orthorhombic copper silver sulfide (AgCuS) in Cmcm, (1 0 0)-oriented surface, 7.8 Å thick film
functional: DFT-PBE
computed lowest direct band-gap energy E_dir: 1.594 eV
experiment: bulk AgCuS (room-temperature orthorhombic (beta), Cmc21): band gap = 1.25 eV (powder, 300 K, diffuse reflectance)